KMnBi (No. 129) was studied in CHGNet 0.3.0 (machine-learned potential), where its volume equals 33.0 Å³/atom.
In3Al2As5 (No. 160) was studied in PET-OMat-S (machine-learned potential), where its formation energy equals -0.31 eV/atom.
Re3B (No. 63) (under biaxial strain of -1.5% in the (001) plane) was studied in r2SCAN, where its lattice constant a equals 2.857 Å, its lattice constant b equals 9.211 Å, its lattice constant c equals 7.403 Å, its density equals 19.41 g/cm³, its mean distance to the nearest neighbour equals 2.208 Å and its shortest distance from B to its first shell of neighbours equals 2.196 Å. Experiment gives Re3B (Cmcm) a = 2.89, b = 9.313, c = 7.258 Å (diffraction, on the paper's own axes). Experiment gives unstrained Re3B (orthorhombic, Cmcm) a density of 19.36 g/cm³ (theoretical density from lattice).
PbCr2SnO6 (No. 99) was studied in rev-vdW-DF2, where its volume equals 12.8 Å³/atom.
FeNiO2 (No. 12) (uniaxial strain ∥ [010]: -1%) was studied in RPBE, where its volume equals 9.8 Å³/atom.
chalcopyrite copper gallium diselenide (No. 122) (under 2 GPa) was studied in SevenNet-0 (machine-learned potential), where its lowest optical phonon at the zone centre (negative if imaginary) equals 46.29 cm⁻¹.
SnSi5C6 (P3m1) (+1.5% uniaxial strain along [0001]) was studied in HSE06@PBE, where its calculated smallest direct gap equals 3.343 eV.
Within PBEsol, RbNaCuBr4 (I-4m2) is found to have a volume of 35.4 Å³/atom.
Within PBE, Cs2RbTaO8 (No. 121) (under biaxial strain of +3% in the (001) plane) is found to have an electron effective mass of 1.20 m_e.
Within PBE, Cs2Sn2Cl3Br3 (No. 99) (uniaxial strain ∥ [100]: +1.6%, transverse dimensions constant) is found to have an energy relative to the unstrained cell of 1.159 meV/atom and a uniaxial stress, positive in tension of 0.658 GPa.
Within r2SCAN, LiBiSCl2 (Cmcm) (remark: doubtful: it includes the strain energy of another functional's geometry) is found to have a formation energy of -1.26 eV/atom.
Within CHGNet 0.3.0 (machine-learned potential), InAlPSb (No. 160) (under biaxial strain of +2% in the (0001) plane) (remark: doubtful: it relaxed to a cell whose proportions differ from the given one's by over 8%) is found to have an energy relative to the unstrained cell of 2.801 meV/atom and a mean in-plane stress, positive in tension of 0.753 GPa.
Heusler FeCo2In (Fm-3m) (at 9 GPa) was studied in PBE (remark: doubtful), where its density of states within about 0.2 eV of the Fermi level equals 0.321 states/eV per atom and its spin polarisation near the Fermi level equals 28.80 %.
2H-WSSe (No. 186) was studied in SevenNet-l3i5+D3(BJ) (machine-learned potential), where its volume equals 18.4 Å³/atom.
rock-salt sodium bromide (under 3 GPa) was studied in rSCAN, where its hole mass (harmonic mean over directions) equals 0.907 m_e.
ZrTi3Nb2N6 (No. 123) was studied in r2SCAN, where its volume equals 10.4 Å³/atom.